First-principles data

GW (G0W0 from PBE) gives rutile SnO₂ a computed energy gap of 2.28 eV. Experimentally, it has a band gap of 3.5 eV (n-type electrode). GGA-PBEsol gives LiCaGa₂ (space group F4̄3m) (on the lattice of LiCaPb2) a computed energy gap of 0.00 eV. optB88-vdW gives Re₂AuGa (space group P4/mmm) a computed energy gap of 0.00 eV. WC gives tetragonal BaTiO3 (space group P4mm) (at 2 GPa) a computed energy gap of 1.85 eV. As measured, BaTiO3 (tetragonal, P4mm) at ambient pressure has a band gap of 3.2 eV (approximate). r²SCAN predicts that Zn₂SSe (space group P3m1) has a computed energy gap of 2.01 eV. PBE+D3 predicts that luzonite-type Ga₃InN₄ has a computed energy gap of 0.87 eV. When Ga3InN4 (alloy, P63mc) is measured, the band gap is 2.55 eV (film, 105 nm, 295 K, optical transmission). GGA-PBEsol predicts that MnFe₂Ni₉ (space group P3̄m1) (-0.75% biaxial strain in the (0001) plane) has a computed energy gap of 0.00 eV. r²SCAN predicts that Pb₂FeNbO₆ (space group Pmm2) (on the lattice of Ba2FeNbO6) has a computed energy gap of 0.00 eV. In experiments on unstrained PbFe0.5Nb0.5O3 (perovskite, Cm), the band gap is 2.55 eV (powder, UV-Vis spectroscopy). GW (G0W0 from LDA) predicts that WSSe (space group P3̄m1) (remark: doubtful) has a computed energy gap of 1.33 eV. Experiment gives WSSe (P3m1) an optical gap of 1.89 eV (film, 1 layer, 4 K, reflectance contrast and photoluminescence). HSE06@PBE gives GeSiN2O (space group P21) (+1.5% biaxial strain in the (010) plane) a computed energy gap of 5.16 eV. HSE gives KLaHf₂O₆ (space group Amm2) a computed energy gap of 5.09 eV. GW (G0W0 from PBE) gives Sb₂STe₂ (space group R3m) a computed energy gap of 0.57 eV. r²SCAN gives PbSiC2 (space group P-4m2) a computed energy gap of 1.31 eV. PBE0@PBE predicts that ZnO (+0.5% uniaxial strain along [11-20]) has a computed energy gap of 3.28 eV. In the lab, unstrained ZnO (wurtzite, P63mc) shows a band gap of 3.2 eV. GGA-PBEsol gives a 2D slab of WTeSe (on the lattice of WTeS) a computed energy gap of 1.26 eV. HSE gives YTaO₄ (space group P2₁) a computed energy gap of 4.70 eV. Experimentally, YTaO4 (phase not stated) has an optical gap of 5.0 eV (luminescence excitation spectrum). AM05 predicts that HfSiO₄ (space group P6̄m2) (-4.5% biaxial strain in the (0001) plane, other dimensions held) has a computed energy gap of 4.93 eV. In the lab, unstrained HfSiO4 (amorphous) shows a band gap of 6.0 eV. r²SCAN gives HfTiO₄ (space group C2/m) (+4.5% biaxial strain in the (001) plane, other dimensions held) a computed energy gap of 3.49 eV. When HfTiO4 (orthorhombic, Pbcn) is measured, the optical gap is 3.42 eV (film, annealed, indirect allowed transition, XPS Hf:Ti 0.38:0.62, optical absorption). PBE+rVV10L predicts that TiMoSe2Te2 (space group P-6m2) (on the lattice of WMoSe2Te2) has a computed energy gap of 0.00 eV. GGA-PBE predicts that Ga₃SbN₄ (space group Amm2) (on the lattice of Ga3AlN4) has a computed energy gap of 0.00 eV. GGA-PBEsol gives SnGeSi5C5 (space group Cm) (-1% biaxial strain in the (001) plane) a computed energy gap of 0.00 eV. GGA-PBE gives ScZnInO₄ (space group R3m) (+3% shear strain between [0001] and [1-100]) a computed energy gap of 1.71 eV. GGA-PBEsol predicts that LaTaO₄ (space group P4̄m2) has a computed energy gap of 1.94 eV. rSCAN predicts that a 2D slab of CdZnBr₄ has a computed energy gap of 4.00 eV.